{"compound": "Ge₅C₃", "space_group": "I4̄2m", "method": "GGA-PBEsol", "lowest zone-center optical phonon frequency (negative if imaginary) [cm⁻¹]": 140.2}
{"compound": "Zn₃S₂Se", "space_group": "Immm", "method": "LDA", "average volume per atom [Å³ per atom]": 16.1}
{"compound": "SnAuSb₂", "space_group": "Cmmm", "system": "at 2 GPa", "method": "GGA-PBEsol", "mean carrier speed at the Fermi energy [10⁵ m/s]": 9.561}
{"compound": "GaLaSe₂", "space_group": "P2₁", "method": "AM05", "hole effective mass (harmonic mean over directions) [m₀]": 0.434}
{"compound": "Al₂Rh₃Fe", "space_group": "P4/mmm", "system": "-3% uniaxial strain along [100]", "method": "HSE", "calculated Eg [eV]": 0.00}
{"compound": "GaPdCaSr", "space_group": "Amm2", "method": "r²SCAN", "average volume per atom [Å³ per atom]": 27.7}
{"compound": "Al₄V₂Y", "space_group": "I4/mmm", "system": "on the lattice of YNb2Al4", "method": "LDA (VWN)", "calculated Eg [eV]": 0.00}
{"compound": "SnNiAgSc", "space_group": "F4̄3m", "method": "PET-OMat-S (machine-learned potential)", "average volume per atom [Å³ per atom]": 17.5}
{"compound": "Hf₂SiGeO₈", "space_group": "C222", "method": "G0W0+BSE", "Eb (lowest direct exciton) [eV]": 0.685, "real part of the complex refractive index at 589 nm with excitonic effects": 2.002}
{"compound": "Pt₂PdFe", "space_group": "P4/mmm", "method": "N12", "total magnetic moment per atom [μB/atom]": 1.05}
{"compound": "MgBaTe₂", "space_group": "P4/mmm", "method": "r²SCAN", "remark": "doubtful: the cell and its end members may not have kept one structure", "excess enthalpy over a mechanical mixture of Fm3̄m BaTe and Fm3̄m MgTe [meV/atom]": 262.5}
{"compound": "Sn₂CGe", "space_group": "P6₃mc", "system": "-3.6% biaxial strain in the (10-10) plane", "method": "PET-OMat-S (machine-learned potential)", "average volume per atom [Å³ per atom]": 21.9}
{"compound": "GePb5C2", "space_group": "R3m", "method": "optPBE-vdW", "calculated Eg [eV]": 0.00}
{"compound": "α-KrF2", "space_group": "I4/mmm", "system": "at 8 GPa", "method": "LDA", "remark": "without LO-TO splitting", "highest optical phonon frequency at Γ [cm⁻¹]": 529}
{"compound": "Ga₂Au₃PtMg₄", "space_group": "C2", "method": "PET-OMat-S (machine-learned potential)", "B0 [GPa]": 81}
{"compound": "CdCu₂GeSe₃Te", "space_group": "Cm", "system": "-1% uniaxial strain along [010]", "method": "vdW-DF3-opt2", "average volume per atom [Å³ per atom]": 24.5}
{"compound": "HgCN₂ (mercury(II) cyanamide)", "space_group": "P2₁/c", "system": "-1.5% biaxial strain in the (010) plane", "observed": "unstrained HgCN2 (P21/c): volume = 15.25 Å³/atom (diffraction)", "method": "r²SCAN+rVV10", "average volume per atom [Å³ per atom]": 14.7}
{"compound": "MoW₄Nb₃", "space_group": "P4/mmm", "method": "LDA", "DOS within ~0.2 eV of EF [states/eV per atom]": 0.493}
{"compound": "Ni₄PdCo", "space_group": "Cmmm", "system": "+2.25% biaxial strain in the (001) plane, other dimensions held", "method": "GGA-PBEsol", "remark": "without LO-TO splitting", "highest optical phonon frequency at Γ [cm⁻¹]": 252}
{"compound": "Zn₄CaS₅", "space_group": "I4̄m2", "method": "GGA-PBEsol", "lowest zone-center optical phonon frequency (negative if imaginary) [cm⁻¹]": 28.61, "⟨ε∞⟩": 5.670, "static refractive index n(0) averaged over directions": 2.381, "birefringence (ne − no)": -0.013}
{"compound": "RuAgLiH₆", "space_group": "P6̄m2", "method": "RPA@r²SCAN", "formation enthalpy [eV/atom]": 0.31}
{"compound": "Zn₂Cd₂Mg₂SeS₅", "space_group": "P1", "method": "SevenNet-l3i5 (machine-learned potential)", "formation enthalpy [eV/atom]": -0.93}
{"compound": "MgAuIn", "space_group": "F-43m", "method": "HISS", "lowest zone-center optical phonon frequency (negative if imaginary) [cm⁻¹]": 125.4}
{"compound": "AgCd₂Fe", "space_group": "P4/mmm", "method": "PBEsol+SOC", "DOS within ~0.2 eV of EF [states/eV per atom]": 0.603, "maximum local spin moment [μB]": 2.538, "largest orbital moment magnitude on any atom [μB]": 0.082}